ordered Hf0.4Ti0.6N in R-3m, rhombohedral, C on the N site (next to 6 Hf), 20% C-doped | GGA-PBE (remark: doubtful) | unit-cell parameter c 37.80 Å
layered perovskite Sr2MoO4 | PBEsol+U | calculated energy gap 0.00 eV; vs measured: band gap = 0 eV (a metal, no gap)
MgInAl10 in C2/m | MACE-MPA-0 (machine-learned potential) | bulk modulus 72 GPa
TiGeSi in Fdd2, orthorhombic, (100) surface, d_slab = 7.3 Å | GGA-PBEsol | work function 4.03 eV
ordered Zr0.25Ti0.75N in Pm-3m, cubic, neutral Zr vacancy defect, calculated in a cell of 32 atoms | GGA-PBE | D(E) averaged from about 0.4 eV below to about 0.4 eV above EF 0.402 states/eV per atom
Si2CGe in Pmn2_1, orthorhombic, (100) surface, d_slab = 6.6 Å | GGA-PBEsol | surface energy per unit area 0.86 J/m^2
rock-salt GeC in Fm-3m, cubic | r2SCAN+D3(BJ) | D(E) averaged from about 0.2 eV below to about 0.2 eV above EF 0.396 states/eV per atom | average Fermi velocity 7.155 10⁵ m/s
In4TeSeS2 in P3m1, trigonal, Cl on the S site (site 2 of 2), 1 of 8 replaced | LDA (remark: doubtful) | net spin magnetic moment per cell 0.000 Bohr magnetons | highest spin magnetic moment among all atomic sites 0.000 Bohr magnetons
La4Sn3 in I-43d | MACE-MPA-0 (machine-learned potential) | volume per atom 33.5 Å³ per atom
ferrite (Fe), (111) surface, d_slab = 9.0 Å | GGA-PBE | surface energy per unit area 2.76 J/m^2; vs measured: Fe (bcc, Im-3m): mean surface energy = 2.1 J/m²
antifluorite Mg2Ge, (111) surface, d_slab = 14.8 Å | GGA-PBE | surface energy per unit area 0.56 J/m^2
CsKCd2Cl6 in Fm-3m, cubic | revPBE+D3(BJ) (remark: doubtful: the cell and its end members may not have kept one structure) | ΔH_mix relative to CsCdCl3 (Pm-3m) and KCdCl3 (Pm-3m) 1.180 meV per atom